crystal & space group & system & expt. & method & result \\
\hline
cubic WS₂ & Pa-3 & at 0.5 GPa & WS2 (R3m) at ambient pressure: volume = 17.74 Å³/atom (diffraction) & GFN1-xTB (tight binding) & V/N 18 Å^3/atom \\
rhombohedral PbTiO₃ & R3m & +2% uniaxial strain along [0001], other dimensions held & - & GW (G0W0 from PBE) & calculated band gap 3.8 eV \\
tetragonal TaVSe₅ & I4mm & at 0.5 GPa & - & DFT (PBEsol) & dilatation ΔV/V -1.098 % \\
Zr2Rh4AlPb & R-3m & - & - & r2SCAN meta-GGA & V/N 17 Å^3/atom \\
orthorhombic FeCoB₂ & Amm2 & - & - & DFT (PBE) & net magnetization 0.2 μ_B/atom \\
monoclinic PtNi₃Al₄ & Pm & - & - & PET-OMat-S (machine-learned potential) & V/N 13 Å^3/atom \\
tetragonal K₂PdCl₄ & P4/mmm & +3.6% biaxial strain in the (100) plane, other dimensions held & - & r2SCAN meta-GGA & effective mass of electrons 1.17 m_e \\
BaCaHf2O6 & P4/mmm & - & - & HSE06 hybrid DFT & calculated band gap 5.2 eV \\